Simulation summary

Formula	Space group	System	measured	Functional	Remark	Result
β-TaNO	-	Re substituting for Ta, 1 in 8	undoped TaNO (P21/c): band gap = 2.5 eV (approximate value)	DSH	-	calculated largest eigenvalue gap in the neighborhood of the Fermi level 2.150 eV; calculated E_gap (HOMO-LUMO) 2.150 eV; net magnetic moment of the simulation cell (spin only) 2 μB; largest on-site spin moment 1.669 μB
Al₂GaAs₂Sb	No. 1	Cd substituting for Ga (next to 3 As and 1 Sb), 1 in 4	-	HSE06	-	calculated largest eigenvalue gap in the neighborhood of the Fermi level 1.018 eV; calculated E_gap (HOMO-LUMO) 0.000 eV
IrSF	-	atomically thin sheet	-	HSE06	-	calculated largest eigenvalue gap in the neighborhood of the Fermi level 3.045 eV; calculated E_gap (HOMO-LUMO) 3.045 eV
NbRbAsO₅Cl	No. 129	Mo substituting for Nb, 1 in 4	-	HISS	-	calculated largest eigenvalue gap in the neighborhood of the Fermi level 4.037 eV; calculated E_gap (HOMO-LUMO) 4.037 eV; net magnetic moment of the simulation cell (spin only) 1 μB; largest on-site spin moment 0.506 μB
Zn₂CdS₃	No. 157	-	-	HSE06	-	calculated largest eigenvalue gap in the neighborhood of the Fermi level 2.873 eV; calculated E_gap (HOMO-LUMO) 2.873 eV
cadmium diarsenide	No. 98	Sc substituting for Cd, 1 in 8	undoped CdAs2 (tetragonal, I4122): band gap = 1.0 eV	HSE06	-	calculated largest eigenvalue gap in the neighborhood of the Fermi level 0.833 eV; calculated E_gap (HOMO-LUMO) 0.000 eV
Cu₃K₂CsSb₂	No. 166	neutral K on the Cs site, 32-atom cell	-	HSE06	-	calculated largest eigenvalue gap in the neighborhood of the Fermi level 1.388 eV; calculated E_gap (HOMO-LUMO) 1.388 eV
ordered Cd₀.₄Zn₀.₆Se₀.₄Te₀.₆	No. 8	-	-	HSE06	-	calculated largest eigenvalue gap in the neighborhood of the Fermi level 1.797 eV; calculated E_gap (HOMO-LUMO) 1.797 eV
NbBiBa₂O₆	No. 146	neutral Nb on the Ba site (site 1 of 2), 30-atom cell	NbBiBa2O6 (double perovskite, R-3): band gap = 2.8 eV (film, 300 K, UV-vis-NIR absorption)	SCAN+rVV10	doubtful: the cells may differ in a second way, such as a distortion that only some of them made, so their differences needn't come from the stated change	calculated largest eigenvalue gap in the neighborhood of the Fermi level 1.254 eV
stannite Cu2ZnGeS4	I-42m	Ga substituting for Ge, 1 in 5	undoped Cu2ZnGeS4 (stannite, I-42m): band gap = 2.25 eV (300 K, direct)	HSE06	-	calculated largest eigenvalue gap in the neighborhood of the Fermi level 1.690 eV; calculated E_gap (HOMO-LUMO) 0.000 eV
Al5B20C2N23	P1	middle pair	-	B3PW91	-	calculated largest eigenvalue gap in the neighborhood of the Fermi level 2.419 eV; calculated E_gap (HOMO-LUMO) 1.773 eV
magnesium orthovanadate	No. 64	H substituting for O (site 1 of 3), 1 in 16	undoped Mg3V2O8 (Cmce): optical gap = 3.85 eV (fundamental absorption boundary, optical absorption)	PBEsol	-	calculated largest eigenvalue gap in the neighborhood of the Fermi level 3.079 eV; calculated E_gap (HOMO-LUMO) 0.046 eV
Al₂Cs₂P₂O₉	No. 2	Zn substituting for Al, 1 in 4	-	HSE06	-	calculated largest eigenvalue gap in the neighborhood of the Fermi level 4.486 eV; calculated E_gap (HOMO-LUMO) 1.619 eV; net magnetic moment of the simulation cell (spin only) 1 μB; largest on-site spin moment 0.785 μB
PtSnO₄	-	neutral vacant Sn site in a sheet, 36-atom cell	-	r2SCAN	doubtful: two programs disagree under PBEsol	calculated largest eigenvalue gap in the neighborhood of the Fermi level 1.138 eV
CuSrSF	No. 129	-	band gap = 3.1 eV	HSE06	-	calculated largest eigenvalue gap in the neighborhood of the Fermi level 2.810 eV; calculated E_gap (HOMO-LUMO) 2.810 eV
ordered Cs₀.₅Rb₁.₅KAs	No. 156	Sr substituting for Cs, 1 in 4	-	HSE06	-	calculated largest eigenvalue gap in the neighborhood of the Fermi level 0.359 eV; calculated E_gap (HOMO-LUMO) 0.000 eV
tetragonal strontium hafnate	No. 140	-	SrHfO3 (cubic perovskite, Pm-3m): band gap = 6.1 eV	mBJ	-	calculated largest eigenvalue gap in the neighborhood of the Fermi level 5.605 eV; calculated E_gap (HOMO-LUMO) 5.605 eV
La₂OSeF₂	No. 166	-	-	LDA	-	calculated largest eigenvalue gap in the neighborhood of the Fermi level 2.513 eV; calculated E_gap (HOMO-LUMO) 2.513 eV
Sc2S3	Fddd	Na substituting for Sc (site 1 of 2), 1 in 16	undoped Sc2S3 (Fddd): band gap = 2.8 eV	HSE06	doubtful: the moment doesn't fit the electron count, so bands are partly filled on this k-mesh	calculated largest eigenvalue gap in the neighborhood of the Fermi level 1.816 eV; calculated E_gap (HOMO-LUMO) 0.000 eV; net magnetic moment of the simulation cell (spin only) 1 μB; largest on-site spin moment 0.066 μB
K2ZnGe2O6	C2221	In substituting for Zn, 1 in 4	-	PBEsol	-	calculated largest eigenvalue gap in the neighborhood of the Fermi level 2.518 eV; calculated E_gap (HOMO-LUMO) 0.000 eV
ScYN₂	No. 10	P substituting for N (site 2 of 4), 1 in 12	-	HISS	-	calculated largest eigenvalue gap in the neighborhood of the Fermi level 0.969 eV; calculated E_gap (HOMO-LUMO) 0.969 eV
wurtzstannite copper zinc tin sulfide	-	-	-	HSE06	doubtful	calculated largest eigenvalue gap in the neighborhood of the Fermi level 1.339 eV
β1-ThK₂F₆	-	neutral vacant F site (10-fold site), 27-atom cell	-	HSE06	-	calculated largest eigenvalue gap in the neighborhood of the Fermi level 6.493 eV; calculated E_gap (HOMO-LUMO) 1.784 eV; net magnetic moment of the simulation cell (spin only) 1 μB; largest on-site spin moment 0.095 μB
Ge3Si7	I-4m2	-	Si0.70Ge0.30 (alloy, amorphous): optical gap = 1.5 eV (film, hydrogenated amorphous alloy)	HSE06	-	calculated largest eigenvalue gap in the neighborhood of the Fermi level 0.945 eV; calculated E_gap (HOMO-LUMO) 0.945 eV
Al3PAsSb	C2221	-	-	r2SCAN+rVV10	-	calculated largest eigenvalue gap in the neighborhood of the Fermi level 1.491 eV; calculated E_gap (HOMO-LUMO) 1.491 eV
Na₂Te₃Mo₃O₁₆	No. 5	neutral vacant O site (site 1 of 8), 24-atom cell	undoped Na2Te3Mo3O16 (C2): band gap = 2.95 eV	DD-RSH-CAM	doubtful	calculated largest eigenvalue gap in the neighborhood of the Fermi level 3.043 eV
wurtzite-derived Mg₂PN₃	-	-	optical gap = 5.0 eV (at an unstated temperature, by diffuse reflectance spectroscopy)	HISS	-	calculated largest eigenvalue gap in the neighborhood of the Fermi level 6.075 eV; calculated E_gap (HOMO-LUMO) 6.075 eV
NaKRbSb	No. 216	-	-	HSE06	-	calculated largest eigenvalue gap in the neighborhood of the Fermi level 1.359 eV; calculated E_gap (HOMO-LUMO) 1.359 eV
3C-silicon carbide	-	vanadium substituting for Si, 1 in 27	undoped SiC (β (cubic, diamond-type), F-43m): band gap = 2.2 eV	r2SCAN+rVV10	doubtful: the run may have ended in a false, metastable or unconverged electronic or spin state	calculated largest eigenvalue gap in the neighborhood of the Fermi level 1.379 eV; calculated E_gap (HOMO-LUMO) 0.000 eV
SnGe₅Si₈	No. 44	-	-	r2SCAN	-	calculated largest eigenvalue gap in the neighborhood of the Fermi level 0.256 eV; calculated E_gap (HOMO-LUMO) 0.256 eV
HfGeO4	I41/a	-	-	vdW-DF	-	calculated largest eigenvalue gap in the neighborhood of the Fermi level 4.372 eV; calculated E_gap (HOMO-LUMO) 4.372 eV
stannite CdAg₂GeSe₄	-	Mg substituting for Ag, 1 in 8	-	HSE06	-	calculated largest eigenvalue gap in the neighborhood of the Fermi level 0.731 eV; calculated E_gap (HOMO-LUMO) 0.000 eV